First-principles data

ScInAlGaN4 (space group Imma), (010) biaxial strain, ε = +0.8%
functional: PBEsol
unit-cell parameter a: 6.186 Å
b-axis length: 6.199 Å
lattice parameter c: 8.748 Å
ρ_calc: 6.188 g/cm3
avg. NN distance rNN: 2.138 Å
shortest In–neighbor distance in the first coordination shell: 2.277 Å

gallium aluminum nitride Ga2AlN3 (space group P6_3mc)
functional: PET-OMat-S (machine-learned potential)
formation energy per atom: -0.8 eV per atom

InGaNAs (space group P3m1)
functional: PET-OMat-S (machine-learned potential)
formation energy per atom: 0.0 eV per atom

ruthenium nickel phosphide Ru3Ni3P4 (space group Pmm2), +0.8% [001] uniaxial strain
functional: MACE-MPA-0 (machine-learned potential)
volume per atom: 13 A^3/atom

intermetallic SnGa (space group Aem2)
functional: PBE
volume per atom: 27 A^3/atom

Zr2CN (space group R-3m), -1% biaxial strain in the (0001) plane
functional: PBEsol
strain perpendicular to the (0001) plane: 0.637 %

Sn2Ge6Se5Te3 (space group Pm)
functional: rVV10
hole effective mass (harmonic mean over directions): 0.327 m₀

intermetallic AgAl (space group Cmmm), at p = 10 GPa
functional: r2SCAN
longest Ag bond length in the first coordination shell: 2.837 Å
relative volume variation: -8.088 %

BaSrTiPbO6 (space group Pmm2), (001) biaxial strain, ε = +1.6%
functional: r2SCAN
strain energy per atom: 6.019 meV atom⁻¹
mean biaxial stress (tension positive): 4.207 GPa

chromium niobium nitride CrNbN2 (space group P4/mmm), spin polarisation off
functional: PBEsol
unit-cell parameter a: 2.996 Å
lattice parameter c: 4.198 Å
ρ_calc: 7.619 g/cm3
avg. NN distance rNN: 2.099 Å

GaS (space group R3m)
functional: r2SCAN+D4
theoretical smallest valence-to-conduction band gap at the same k-point: 2.293 eV
measured: GaS (hexagonal, P63/mmc): smallest direct gap = 3.05 eV

cubic ZrN
functional: AM05
remark: without LO-TO splitting
top zone-centre optical mode: 495 cm-1

Pt3S2Se4 (space group C2/m), (001) biaxial strain, ε = -2.4%
functional: PBE+D3(BJ)
unit-cell parameter a: 6.263 Å
b-axis length: 10.85 Å
lattice parameter c: 5.030 Å
ρ_calc: 9.380 g/cm3
avg. NN distance rNN: 2.439 Å
shortest S–neighbor distance in the first coordination shell: 2.391 Å

Sc3BSn (space group Pm-3m)
functional: LDA
theoretical VBM–CBM gap: 0.0 eV

cubic CoPb2TeO6, (001) biaxial strain, ε = +1%
functional: PBE
remark: not the ground state
volume per atom: 13 A^3/atom
measured: unstrained CoPb2TeO6 (Fm-3m): volume = 12.82 Å³/atom (diffraction)

Ge5SSe2Te2 (space group P1)
functional: r2SCAN
formation energy per atom: -0.1 eV per atom

InGaAl2P4 (space group Cm)
functional: SCAN
volume per atom: 22 A^3/atom

InGa3Se3S (space group P3m1), at p = 1 GPa
functional: HSE06@PBE
theoretical smallest valence-to-conduction band gap at the same k-point: 1.400 eV

half-Heusler LaPtBi
functional: PET-OMat-S (machine-learned potential)
compression modulus: 78 GPa

intermetallic Ba2InBi (space group Amm2), applied [100]–[001] shear of +3.6%
functional: PBE
avg. NN distance rNN: 3.421 Å
shortest Bi–neighbor distance in the first coordination shell: 3.163 Å
longest Bi bond length in the first coordination shell: 3.189 Å

fluorite-type CoSi2 (space group Fm-3m)
functional: vdW-DF-cx
compression modulus: 188 GPa
measured: CoSi2 (Fm-3m): bulk modulus = 158 GPa (298 K, 660 Å film on Si(100), from fitted C11 and C12, Brillouin scattering)

In2GaAlP4 (space group P-42m)
functional: MACE-MPA-0 (machine-learned potential)
compression modulus: 81 GPa

ordered Mg0.4Zn0.6O (space group Imm2)
functional: r2SCAN+rVV10
remark: doubtful: it includes the strain energy of another functional's geometry
formation energy per atom: -2.2 eV per atom

Ge4S5TeSe2 (space group Cm)
functional: HSEsol
theoretical VBM–CBM gap: 0.0 eV